Simulation summary

Q: What does PBEsol+D3 give for the (10-10) WZ InAs surface (d_slab = 14.9 Å)?
A: The VBM depth below vacuum is 4.81 eV.
As measured, InAs (F-43m) has an ionisation energy of 5.3 eV (photoemission threshold).

Q: What does PBE+D3(BJ) give for the (11-20) LiRbO surface (P63/mmc) (d_slab = 3.4 Å)?
A: The VBM depth below vacuum is 1.80 eV.

Task: estimate the PBEsol+D3(BJ) result for the (110) Na4H3F surface (P4/mmm) (d_slab = 11.8 Å).
Answer: VBM depth below vacuum 4.26 eV

Task: estimate the DFT (r2SCAN) result for the (11-20) surface of CdZnTe2 (P3m1) (4.4 Å film).
Answer: VBM depth below vacuum 5.85 eV

Q: What does DFT-PBE give for the (11-20) AlScCTe surface (R3m) (d_slab = 15.2 Å)?
A: The VBM depth below vacuum is 4.52 eV.

Task: estimate the DFT-PBE result for a neutral Ga-on-In antisite defect in a sheet of ordered In0.5Ga0.5S (36 atoms/cell) (remark: doubtful).
Answer: VBM depth below vacuum 6.19 eV

Task: estimate the r²SCAN+rVV10 result for a 2D sheet of rucklidgeite (Bi2PbTe4) (R-3m) (1-layer).
Answer: VBM depth below vacuum 5.61 eV

Q: What does DFT (r2SCAN) give for the (110) ordered RbCl0.5I0.5 surface (P4/mmm) (d_slab = 8.8 Å)?
A: The VBM depth below vacuum is 5.48 eV.

Q: What does HSE06@PBE give for the (110) chalcopyrite InAgS2 surface (d_slab = 4.2 Å)?
A: The VBM depth below vacuum is 6.87 eV.

Q: What does HSEsol give for the (110) chalcopyrite InCuSe2 surface (I-42d) (d_slab = 8.2 Å)?
A: The VBM depth below vacuum is 5.76 eV.
In the lab, InCuSe2 (I-42d) shows an ionisation energy of 5.65 eV (single crystal, (011) face, photoelectron spectroscopy).

Task: estimate the SCAN result for the (11-20) YNaF4 surface (R-3m) (d_slab = 7.9 Å).
Answer: VBM depth below vacuum 8.15 eV

Q: What does r²SCAN+D3(BJ) give for the (010) AlGa3N2P2 surface (Cm) (d_slab = 3.5 Å)?
A: The VBM depth below vacuum is 6.00 eV.

Q: What does r²SCAN+D3(BJ) give for a 2D sheet of Sb2S3 (Pnma) (1-layer)?
A: The VBM depth below vacuum is 5.55 eV.

Task: estimate the HSE06@PBE result for the (010) orthorhombic MgSiN2 surface (Pna21) (d_slab = 16.2 Å).
Answer: VBM depth below vacuum 6.43 eV

Q: What does DFT-PBEsol give for the (11-20) surface of Zn2SSe (R3m) (5.8 Å film)?
A: The VBM depth below vacuum is 5.82 eV.

Task: estimate the DFT (LDA) result for the (11-20) surface of GeSi3C3Sn (P3m1) (8.3 Å film).
Answer: VBM depth below vacuum 4.66 eV

Q: What does revPBE give for a 2D sheet of BN (P-6m2) (2 layers thick) (remark: doubtful)?
A: The VBM depth below vacuum is 5.77 eV.

Q: What does DFT-PBEsol give for the (100) ordered InAs0.6Sb0.4 surface (I-4m2) (d_slab = 6.7 Å)?
A: The VBM depth below vacuum is 4.60 eV.

Q: What does PBE+D3(BJ) give for the (0001) beta-Si3N4 surface (d_slab = 7.3 Å)?
A: The VBM depth below vacuum is 5.57 eV.

Q: What does HSE06@PBE give for the (10-10) wurtzite ZnO surface (d_slab = 8.5 Å)?
A: The VBM depth below vacuum is 7.36 eV.
In experiments on it, the ionisation energy is 7.82 eV ((10-10) face).

Task: estimate the DFT (LDA) result for the (010) surface of Ga4AlAs5 (Cm) (8.0 Å film).
Answer: VBM depth below vacuum 5.24 eV

Q: What does HSE06@PBE give for the (111) Cs2GeCl6 surface (Fm-3m) (d_slab = 11.4 Å)?
A: The VBM depth below vacuum is 7.51 eV.

Q: What does HSE06@PBE give for the (010) ordered GeS0.5Te0.5 surface (Cm) (d_slab = 4.0 Å)?
A: The VBM depth below vacuum is 5.38 eV.

Q: What does PBE+D3(BJ) give for a 2D sheet of SnSSe (P63mc) (3 layers thick) (remark: doubtful)?
A: The VBM depth below vacuum is 6.37 eV.

Q: What does SCAN give for the (010) ordered Sn0.5Ge0.5O2 surface (Cmmm) (d_slab = 10.0 Å)?
A: The VBM depth below vacuum is 7.53 eV.

Q: What does HSE06@PBE give for the (001) surface of BiSeCl (Pnma) (15.0 Å film)?
A: The VBM depth below vacuum is 6.37 eV.

Task: estimate the RPBE result for the (100) ordered CdSe0.5S0.5 surface (Pmn21) (d_slab = 4.3 Å).
Answer: VBM depth below vacuum 5.75 eV

Q: What does RPBE+D3 give for the (110) MgO surface (Fm-3m) (d_slab = 10.4 Å)?
A: The VBM depth below vacuum is 4.50 eV.
In the lab, MgO (Fm-3m) shows an ionisation energy of 6.7 eV (MIES).

Q: What does DFT-PBE give for the (11-20) surface of SrAl2Si2 (P-3m1) (4.2 Å film)?
A: The VBM depth below vacuum is 4.07 eV.

Q: What does DFT-PBEsol give for the (11-20) Zn2MgS2Se surface (P3m1) (d_slab = 5.9 Å)?
A: The VBM depth below vacuum is 5.93 eV.

Q: What does DFT-PBE give for a sheet of GeAsSe?
A: The VBM depth below vacuum is 5.64 eV.

Task: estimate the DFT-PBEsol result for the (111) antifluorite K2S surface (d_slab = 17.0 Å).
Answer: VBM depth below vacuum 3.27 eV